crystal; space group; system; theory; remark; result; experiment
SSe5Sn3; R3; biaxially strained by +1.5% in the (0001) plane; LAK; -; average electron effective mass 0.31 mₑ; -
ordered In0.5Al0.5N; P-4m2; -; PBE; -; ΔE relative to P-6m2 -315.3 meV per atom; -
4H-S2Sn; -; -; PBE+D3(BJ); -; static relative permittivity 15.0; S2Sn (P-3m1): static permittivity 17.8 (in the basal plane, infrared reflectivity)
C3Ge3Si4Sn2; Cm; biaxially strained by -1.2% in the (010) plane; r2SCAN; -; "longest center-to-vertex distance in the C coordination polyhedron 2.265 Å; lattice strain perpendicular to the (010) planes 0.706 %"; -
ordered Sc0.5Al0.5N; R-3m; biaxially strained by -1% in the (11-20) plane; TPSS; -; harmonic average of the effective mass of holes over crystal directions 0.473 mₑ; -
ordered Sn0.375Si0.125Ge0.5; Cm; uniaxial strain ∥ [010]: -1.5%; PET-MAD-S 1.6 (machine-learned potential); -; mean atomic volume 27.0 Å3/atom; -
Ge2BiSbTe5; P1; P1 order with 67% unlike pairs; rVV10; doubtful: it includes the strain energy of another functional's geometry; configurational energy (Cm ordering taken as zero) 0.866 meV per atom; -
Na2MgC2O6; R-3; at 2.5 GPa; r2SCAN; -; "lowest zone-centre optic mode frequency (negative when imaginary) 119.9 cm^-1; relative permittivity ε_r (electronic contribution, averaged over directions) 2.433; n_avg (long-wavelength limit, mean over directions) 1.560; linear birefringence (e-ray index minus o-ray index) -0.149"; Na2MgC2O6 (eitelite, R-3) at ambient pressure: refractive index 1.45 (at 589 nm, along c)
GaInO3 II; -; uniaxial strain ∥ [0001]: +1.5%; SevenNet-0 (machine-learned potential); -; "strain energy E_s 1.455 meV per atom; uniaxial stress (+ tensile, − compressive) 2.624 GPa"; -
ordered InTe0.6S0.4; I4/mmm; uniaxial strain ∥ [100]: -4.5%; PBEsol; -; "density of states within about 0.2 eV of the Fermi energy 0.397 states/eV per atom; strain energy E_s 7.197 meV per atom; uniaxial stress (+ tensile, − compressive) -2.069 GPa"; -
BePb2S2Se; P3m1; -; GLLB-SC; -; average electron effective mass 0.66 mₑ; -
Al2NiTi; I4/mmm; -; PBEsol; -; net spin moment 0.01 μB per atom; -
rutile O2Sn; P42/mnm; biaxially strained by +1% in the (001) plane; PBE; -; mean atomic volume 12.8 Å3/atom; unstrained O2Sn (P42/mnm): volume 11.92 Å³/atom (diffraction)
L12 Al3Li; -; +6.75% shear deformation between [001] and [110]; PBEsol; -; density of states within about 0.2 eV of the Fermi energy 0.327 states/eV per atom; -
CuMgO6Zn4; P3m1; fixed MgZn4CdO6 cell; RPBE; -; "density of states within about 0.4 eV of the Fermi energy 0.251 states/eV per atom; spin polarisation of the electronic states near the Fermi level -36.44 %; highest spin moment of any atom 0.349 μB"; -
CdHgTe5Zn3; Cc; -; PBEsol; -; theoretical electronic band gap 0.64 eV; -